First-principles data

## KHoTe2 (10-14) surface (space group R-3m)
r²SCAN+rVV10 results
remark: 4f levels left out
VBM depth below vacuum: 4.78 eV

## CsFeAs (space group P4/nmm)
r²SCAN+rVV10 results
ΔHf: -0.36 eV/atom

## Co2Ni5 (51-1) surface (space group C2/c)
r²SCAN+rVV10 results
electron work function: 4.88 eV

## MgSnN2 (space group Pna21)
HSE06 results
computed lowest direct bandgap: 2.32 eV
computed band-gap energy (incl. SOC): 2.32 eV
density: 5.13 g/cm³
energy relative to the most stable decomposition products: -35 meV per atom
lab value: MgSnN2 (alloy, Fm-3m): band gap = 2.3 eV

## Zr6Ru7Ga16 (100) surface (space group Fm-3m)
r2SCAN results
surface energy: 1.70 J/m2

## WNiSi (space group Pnma)
r2SCAN results
computed VBM–CBM gap: 0.00 eV

## Y6CuBi2 (space group P-62m), no spin
r2SCAN results
bulk modulus B0: 58 GPa

## Zr4O (01-15) surface (space group R-3)
r²SCAN+rVV10 results
surface energy: 2.29 J/m2

## Y16Rh15In (space group Fm-3m)
r2SCAN results
average volume per atom: 20.3 Å3/atom

## Sc6Ni5Ru (010) surface (space group Cmmm)
r2SCAN results
remark: on (010), S nearest to Ni and Sc, H to Ni
ΔE‡_diss(H2S*, r²SCAN): 0.25 eV

## pyrochlore Er2V2O7
r2SCAN results
density: 7.44 g/cm³
energy relative to the most stable decomposition products: 46 meV per atom
density of states at the Fermi level: 0.06 per eV per atom

## CoAl6Pb2 (space group P-62m)
r2SCAN results
density: 6.02 g/cm³
energy relative to the most stable decomposition products: 230 meV per atom
energy of cohesion: 3.49 eV/atom
density of states at the Fermi level: 0.38 per eV per atom